When Cs2NaEuF6 in Fm-3m is calculated with r2SCAN, the n(F 2p) per atom summed over filled states is 5.7 and the centroid of the occupied F 2p PDOS (E_VBM = 0) is -2.45 eV.
We ran r2SCAN+rVV10 on BaCaMgTe3 in Cmcm and found that its effective mass of electrons is 0.44 m_0.
We ran r2SCAN on CaLa2GeN in P4/mmm and found that its distance between the nearest calcium and nitrogen atoms is 2.41 Å, its distance between the nearest lanthanum and nitrogen atoms is 2.51 Å and its distance between the nearest lanthanum and germanium atoms is 3.48 Å.
We ran r2SCAN on WPdPt2 in P4/mmm and found that its DOS at EF with SOC is 0.75 per eV per atom.
When 8H perovskite NaBa4Ru3O12 is calculated with r2SCAN, the electron DOS mass mde is 7.4 m_0, the electron effective density of states (Nc) at 300 K is 5.1e+20 cm⁻³, the splitting between the lowest CB and the next like-spin CB is 0.05 eV, the mh* is 19 m_0, the DOS effective mass m*_DOS (holes) is 21 m_0 and the Nv at 300 K is 2.4e+21 cm⁻³.
We ran r2SCAN on ordered Ba0.25Ca0.75Pd2 in P3m1 and found that its CIELAB lightness L* is 77, its CIE a* is -1, its CIELAB b* is 1 and its C* is 1.
When Sr2CaRh2 in Immm is calculated with r2SCAN, the mean atoms-in-molecules (AIM) basin volume for Sr is 21.5 Å³, the mean atoms-in-molecules (AIM) basin volume for Ca is 16.4 Å³ and the mean atoms-in-molecules (AIM) basin volume for Rh is 37.0 Å³.
We ran r2SCAN on La2NiAu3Al4 in P-4m2 and found that its ωp is 4.22 eV, its square root of the mean-square Fermi velocity is 4.82 ×10⁵ m/s, its product of electrical resistivity ρ and carrier mean free path λ is 13.9 ×10⁻¹⁶ Ω m², its lowest plasma frequency ωp is 2.75 eV, its ωp,max is 4.79 eV and its ρλ along the most favorable axis is 10.8 ×10⁻¹⁶ Ω m².
When CsP4H7 in P1 is calculated with r2SCAN, the n(Cs 5p) per atom summed over filled states is 6.0, the centroid of the occupied Cs 5p PDOS (E_VBM = 0) is -8.97 eV, the n(P 3p) per atom summed over filled states is 3.5, the centroid of the occupied P 3p PDOS (E_VBM = 0) is -3.82 eV, the n(H 1s) per atom summed over filled states is 0.9 and the centroid of the occupied H 1s PDOS (E_VBM = 0) is -6.02 eV.
We ran r2SCAN on In5S5Br in Pmn21 and found that its mean atomic volume is 24.9 A^3/atom. As measured, In5S5Br (Pmn21) has a volume of 23.90 Å³/atom (diffraction).
When K2USi6O15 in C2/c is calculated with r2SCAN+U, the mean Bader charge on potassium atoms is 0.89 e, the mean Bader charge on uranium atoms is 2.72 e, the mean Bader charge on silicon atoms is 3.34 e and the mean Bader charge on oxygen atoms is -1.64 e.
We ran r2SCAN on La2CoPt in Amm2 and found that its mean atomic volume is 24.2 A^3/atom.
When C3H10N2TeZn in Pbcm is calculated with HSE06, the computed min. direct gap is 4.33 eV, the computed fundamental gap including spin–orbit effects is 4.19 eV and the computed minimum direct band gap with spin-orbit coupling is 4.19 eV.
We ran r2SCAN on MnNi2Cu in P4/mmm and found that its electronic density of states at the Fermi level N(EF) is 0.72 per eV per atom.
We ran r2SCAN on Ti3Pd2Al in Cmmm and found that its ρλ product along the least favorable axis is 15.5 ×10⁻¹⁶ Ω m².
When Tl4CrBr6 in P4/mnc is calculated with r2SCAN+U+rVV10, the mean Bader charge on thallium atoms is 0.67 e, the mean Bader charge on chromium atoms is 1.28 e and the mean Bader charge on bromine atoms is -0.66 e.